{"compound": "Hf₂ZrSnSe₈", "space_group": "P3m1", "method": "HISS", "calculated largest energy gap near the Fermi level [eV]": 1.308, "calculated energy gap between occupied and unoccupied states [eV]": 1.308}
{"compound": "FrRb2TaTe4", "space_group": "I-42m", "system": "neutral Ta vacancy, 32-atom cell", "method": "PBE0", "calculated largest energy gap near the Fermi level [eV]": 1.510, "calculated energy gap between occupied and unoccupied states [eV]": 1.510, "cell spin magnetic moment [μB]": 3, "largest local spin magnetic moment μ_spin [μB]": 0.484}
{"compound": "InGaSe₃", "space_group": "C2/m", "system": "neutral missing Se atom (v_Se) (4-fold site), simulation box of 30 atoms", "method": "HSE06+D3(BJ)", "calculated largest energy gap near the Fermi level [eV]": 1.655, "calculated energy gap between occupied and unoccupied states [eV]": 1.655}
{"compound": "Ge₆SSeTe₄", "space_group": "P1", "system": "neutral missing Te atom (v_Te) (site 1 of 4), simulation box of 24 atoms", "method": "DFT-HSE06", "calculated largest energy gap near the Fermi level [eV]": 0.563, "calculated energy gap between occupied and unoccupied states [eV]": 0.563}
{"compound": "hexagonal YGaO₃", "space_group": "P6₃cm", "system": "Hf-on-Y substitution (Hf_Y) (site 1 of 2), 1 in every 6 substituted", "method": "mBEEF", "calculated largest energy gap near the Fermi level [eV]": 3.595, "calculated energy gap between occupied and unoccupied states [eV]": 0.000}
{"compound": "2H-WSe₂", "system": "Sn-on-Se substitution (Sn_Se), 1 in every 16 substituted", "lab value": "WSe2 (P63/mmc): band gap 1.2 eV (n-type)", "method": "HSE06+D3(BJ)", "calculated largest energy gap near the Fermi level [eV]": 0.699, "calculated energy gap between occupied and unoccupied states [eV]": 0.000}
{"compound": "Li2ZnGeSe4", "space_group": "Pc", "system": "Na substituting for Li (site 1 of 2), 1 in 8", "lab value": "undoped Li2ZnGeSe4 (monoclinic, Pc): band gap 1.86 eV", "method": "DFT-HSE06", "calculated largest energy gap near the Fermi level [eV]": 2.943, "calculated energy gap between occupied and unoccupied states [eV]": 2.943}
{"compound": "β′-MoO₃", "lab value": "MoO3 (orthorhombic alpha-MoO3, Pnma): band gap 3.2 eV", "method": "r2SCANh", "calculated largest energy gap near the Fermi level [eV]": 2.662, "calculated energy gap between occupied and unoccupied states [eV]": 2.662}
{"compound": "In5Ga3Te2Se6", "space_group": "P1", "method": "r2SCAN+D3(BJ)", "calculated largest energy gap near the Fermi level [eV]": 0.905, "calculated energy gap between occupied and unoccupied states [eV]": 0.905}
{"compound": "Ga₃Al₃P₄As₂", "space_group": "P3m1", "method": "SCAN", "calculated largest energy gap near the Fermi level [eV]": 1.749, "calculated energy gap between occupied and unoccupied states [eV]": 1.749}
{"compound": "Al₄PAs₃", "space_group": "I-42m", "method": "SCAN+rVV10", "calculated largest energy gap near the Fermi level [eV]": 1.634, "calculated energy gap between occupied and unoccupied states [eV]": 1.634}
{"compound": "PNO", "space_group": "I2₁2₁2₁", "method": "r2SCAN+D3(BJ)", "calculated largest energy gap near the Fermi level [eV]": 5.861, "calculated energy gap between occupied and unoccupied states [eV]": 5.861}
{"compound": "GdTaO₄", "space_group": "P2/c", "system": "Ge-on-Ta substitution (Ge_Ta), 1 in every 4 substituted", "method": "vdW-DF2", "calculated largest energy gap near the Fermi level [eV]": 3.044, "calculated energy gap between occupied and unoccupied states [eV]": 0.000}
{"compound": "MnSn₂O₂Cl₂", "system": "nanosheet", "method": "HSE12", "calculated largest energy gap near the Fermi level [eV]": 3.663, "calculated energy gap between occupied and unoccupied states [eV]": 3.663, "largest local spin magnetic moment μ_spin [μB]": 4.579}
{"compound": "Zn₇S₃Te₄", "space_group": "Imm2", "system": "neutral missing S atom (v_S) (site 1 of 2), simulation box of 28 atoms", "method": "DFT-HSE06", "calculated largest energy gap near the Fermi level [eV]": 1.513, "calculated energy gap between occupied and unoccupied states [eV]": 1.513}
{"compound": "In₆GaP₃As₄", "space_group": "R3m", "method": "r2SCAN+D3(BJ)", "calculated largest energy gap near the Fermi level [eV]": 0.393, "calculated energy gap between occupied and unoccupied states [eV]": 0.393}
{"compound": "SiBi₄Te₇", "space_group": "P-3m1", "method": "DFT-HSE06", "calculated largest energy gap near the Fermi level [eV]": 0.930, "calculated energy gap between occupied and unoccupied states [eV]": 0.930}
{"compound": "K2TaNbO6", "space_group": "Imm2", "system": "neutral O vacancy (site 1 of 3), 30-atom cell", "lab value": "undoped KTa0.5Nb0.5O3 (alloy): band gap 3.6 eV", "method": "DFT-HSE06", "remark": "doubtful: the moment doesn't fit the electron count, so bands are partly filled on this k-mesh", "calculated largest energy gap near the Fermi level [eV]": 2.864, "calculated energy gap between occupied and unoccupied states [eV]": 0.000, "cell spin magnetic moment [μB]": 1.75, "largest local spin magnetic moment μ_spin [μB]": 0.191}
{"compound": "clinopyroxene NaInGe₂O₆", "system": "S-on-O substitution (S_O) (2-fold site), 1 in every 24 substituted", "method": "r2SCAN0", "remark": "doubtful: the cell isn't fully relaxed", "calculated largest energy gap near the Fermi level [eV]": 4.902, "calculated energy gap between occupied and unoccupied states [eV]": 4.902}
{"compound": "kesterite Cu₂ZnGeS₄", "system": "Pd-on-Ge substitution (Pd_Ge), 1 in every 4 substituted", "lab value": "undoped Cu2ZnGeS4 (I-4): band gap 2.25 eV (single crystal, spectroscopic ellipsometry at room temperature)", "method": "DFT-HSE06", "calculated largest energy gap near the Fermi level [eV]": 1.083, "calculated energy gap between occupied and unoccupied states [eV]": 0.000}
{"compound": "h-YInO₃", "system": "Nb-on-In substitution (Nb_In), 1 in every 6 substituted", "lab value": "undoped YInO3 (P63cm): band gap 3.8 eV (powder, diffuse reflectance edge)", "method": "DFT-HSE06", "calculated largest energy gap near the Fermi level [eV]": 2.207, "calculated energy gap between occupied and unoccupied states [eV]": 1.293}
{"compound": "AgAlSiSe₄", "space_group": "I-4", "system": "Mn-on-Ag substitution (Mn_Ag), 1 in every 5 substituted", "method": "DFT-HSE06", "calculated largest energy gap near the Fermi level [eV]": 2.407, "calculated energy gap between occupied and unoccupied states [eV]": 0.268, "cell spin magnetic moment [μB]": 4, "largest local spin magnetic moment μ_spin [μB]": 4.110}
{"compound": "Ca2MgSi2O7", "space_group": "P-421m", "system": "Au substituting for Mg, 1 in 4", "lab value": "undoped Ca2MgSi2O7 (P-421m): optical gap 7.0 eV (roughly, between 10 K and room temperature, from the excitation spectra of Eu²⁺)", "method": "OFR2", "calculated largest energy gap near the Fermi level [eV]": 2.885, "calculated energy gap between occupied and unoccupied states [eV]": 0.575}
{"compound": "AgAuS₂", "space_group": "P2₁/c", "system": "Se-on-S substitution (Se_S) (3-fold site), 12.5% Se doping", "method": "DFT-HSE06", "remark": "doubtful: the k-points may have missed a band edge, or a crossing of bands", "calculated largest energy gap near the Fermi level [eV]": 1.108, "calculated energy gap between occupied and unoccupied states [eV]": 1.108}